Computed values

Experimentally, Ta3N5 (Cmcm) has a volume of 12.82 Å³/atom (diffraction). According to r2SCAN+D4, anosovite-type Ta3N5 has a mean atomic volume of 12.7 Å³ per atom.

According to PBE0, D019 Al3Y has a mean atomic volume of 19.6 Å³ per atom.

Experimentally, InCl (P213) has a volume of 29.56 Å³/atom (diffraction). At the PBE0 level, alpha-InCl shows a mean atomic volume of 30.8 Å³ per atom.

Measurements on PbPd3 (Pm-3m) find a volume of 16.16 Å³/atom (diffraction). At the SCAN level, Cu3Au-type PbPd3 shows a mean atomic volume of 16.7 Å³ per atom.

Experimentally, SiP (Cmc21) has a volume of 20.64 Å³/atom (293 K, diffraction). At the PBE level, orthorhombic SiP (Cmc21) (remark: it relaxed far from the starting structure) shows a mean atomic volume of 24.1 Å³ per atom.

According to rev-vdW-DF2, In3Ru (#136) has a mean atomic volume of 22.6 Å³ per atom.

According to PBEsol, kesterite ZnCu2GeS4 (#82) has a mean atomic volume of 18.2 Å³ per atom.

In the lab, AgInSe2 (I-42d) shows a volume of 27.00 Å³/atom (diffraction). At the r2SCAN+rVV10 level, chalcopyrite AgInSe2 (I-42d) shows a mean atomic volume of 27.6 Å³ per atom.

When BiSBr (Pnma) is measured, the volume is 26.00 Å³/atom (diffraction). According to r2SCAN+D3, demicheleite-(Br) (BiSBr) has a mean atomic volume of 27.5 Å³ per atom.

Measurements on BiOBr (P4/nmm) find a volume of 20.64 Å³/atom (diffraction). According to LDA, tetragonal BiOBr has a mean atomic volume of 19.8 Å³ per atom.

When Fe2MgO4 (P4122) is measured, the volume is 9.98 Å³/atom (diffraction). According to r2SCANh, Fe2MgO4 (#74) has a mean atomic volume of 10.3 Å³ per atom.

In experiments on Na3Sb (P63/mmc), the volume is 29.48 Å³/atom (diffraction). According to r2SCAN+rVV10, Na3As-type Na3Sb has a mean atomic volume of 28.8 Å³ per atom.

As measured, TiS3 (P21/m) has a volume of 18.12 Å³/atom (293 K, diffraction). According to rVV10, TiS3 (#11) has a mean atomic volume of 19.1 Å³ per atom.

Experiment gives In2Na2GeSe6 (Cc) a volume of 28.33 Å³/atom (293 K, diffraction). At the optB86b-vdW level, In2Na2GeSe6 (#9) shows a mean atomic volume of 28.8 Å³ per atom.

According to LAK, MgAgAs-type PdErSb has a mean atomic volume of 24.2 Å³ per atom.

Experiment gives In2BaO4 (P21/c) a volume of 14.68 Å³/atom (diffraction). According to PBEsol, In2BaO4 (#14) has a mean atomic volume of 14.7 Å³ per atom.